Benchmark for bcc K

Volume
- calculated, BLYP: 75.61 Å³/atom
- calculated, optB86b-vdW: 70.14 Å³/atom
- calculated, r2SCAN+D4: 75.08 Å³/atom
- calculated, MS2: 74.11 Å³/atom
- calculated, PBE+D3(BJ): 68.81 Å³/atom
- calculated, r²SCAN: 76.4 Å³/atom
- calculated, SevenNet-0 (machine-learned potential): 75.75 Å³/atom
- calculated, DFT-LDA: 62.43 Å³/atom
- calculated, RPBE: 67.59 Å³/atom
- calculated, GGA-PBEsol: 70.84 Å³/atom
- calculated, r2SCAN, at 300 K with vibrations: 80.42 Å³/atom
- calculated, HSE: 75.47 Å³/atom
- calculated, PBE0: 75.66 Å³/atom
- calculated, revTPSS: 75.27 Å³/atom
- measured: 75.62 Å³/atom (diffraction)
- measured: 71.77 Å³/atom (66 K, diffraction)
- measured: 72.23 Å³/atom (78 K, diffraction)

Electron-phonon coupling
- calculated, r²SCAN: 0.099
- calculated, GGA-PBEsol: 0.125
- measured: 0.11 (point-contact (transport-like) lambda, free-electron model, point-contact spectroscopy)
- measured: 0.13 (empirical, from tunnelling, Tc and specific heat)

Young's modulus
- calculated, DFT-LDA: 3.92 GPa
- calculated, vdW-DF: 7.02 GPa
- calculated, GGA-PBE: 3.34 GPa
- calculated, HSE06+D3: 4.42 GPa
- calculated, GGA-PBEsol: 3.53 GPa
- calculated, r2SCAN+D3(BJ)+SOC: 3.66 GPa
- calculated, RPBE: 2.99 GPa
- calculated, rVV10: 3.43 GPa
- calculated, revPBE: 3.03 GPa
- calculated, revPBE+D3: 4.16 GPa
- calculated, PET-MAD-S 1.6 (machine-learned potential): 3.35 GPa
- calculated, HSE: 3.44 GPa
- calculated, PW91: 3.33 GPa
- calculated, r²SCAN: 3.41 GPa
- measured: 3.53 GPa (bcc)